First-principles data

r2SCAN meta-GGA gives BaAg2S2 (space group Pnma) a mean atomic volume of 23.5 Å³ per atom. Measurements on BaAg2S2 (P-3m1) find a volume of 23.97 Å³/atom (diffraction).
r²SCAN+rVV10 gives Cs4ZnP2 (space group R-3m, no. 166) a me* in the ab plane of 0.36 m0 and a me*[001] of 0.30 m0.
HSE06 hybrid DFT gives AgCuFeF6 (space group C2/c, no. 15) a calculated band gap of 3.13 eV.
r2SCAN meta-GGA gives VCr2Ge (space group Ama2, no. 40) a magnitude of the Ge quadrupole coupling constant of 7.46 MHz and a highest ν_NQR(Ge) of 1.24 MHz.